Computed values

[GGA-PBEsol] Sr2Ag6Sn, (10-10) film, about 10 Å thick (on the ordered crystal's own axes), with Au for the outermost Ag: calculated bandgap = 0.00 eV
[r²SCAN] tetragonal YPd2Ge2(100) slab (#139), film thickness 4.2 Å: calculated bandgap = 0.00 eV
[HSE03] tetragonal Zr2Ag3 (#139): calculated bandgap = 0.00 eV
[r²SCAN] L12 UPb3 (remark: not the ground state): calculated bandgap = 0.00 eV [experiment: band gap = 0 eV (a metal, no gap)]
[evGW0@r2SCAN] monoclinic In3GaAl4Sb7As (#6): calculated bandgap = 0.82 eV
[MS1] zinc-blende MgS: calculated bandgap = 4.41 eV
[HSE12s] rhombohedral MgSc4PdCu2(11-20) slab (#166), film thickness 9.3 Å: calculated bandgap = 0.00 eV
[r²SCAN] monoclinic Ag2HgSiS3Se(010) slab (#8), film thickness 7.9 Å: calculated bandgap = 1.90 eV
[DFT-LDA] orthorhombic GeO (#29), 2D sheet, 2 monolayers: calculated bandgap = 2.27 eV
[DFT-LDA] rhombohedral Ni3CuAl3(11-20) slab (#160), film thickness 5.3 Å: calculated bandgap = 0.00 eV
[HISS] cubic TaMoNiAl(110) slab (#216), film thickness 4.3 Å: calculated bandgap = 0.00 eV
[GGA-PBEsol] tetragonal CoPdP (#129): calculated bandgap = 0.00 eV
[r2SCAN+SOC] monoclinic Cu2HgGeS3Se (#8): calculated bandgap = 0.25 eV
[r2SCAN+SOC] tetragonal Fe2AlSi(110) slab (#123), film thickness 3.9 Å: calculated bandgap = 0.00 eV
[r2SCAN+D3(BJ)-ATM+SOC] LaPtGeSi (P21/m), (010) surface, 13.0 Å film: calculated bandgap = 0.00 eV
[r²SCAN] monoclinic Tl3In3Ga2C6 (#6): calculated bandgap = 0.00 eV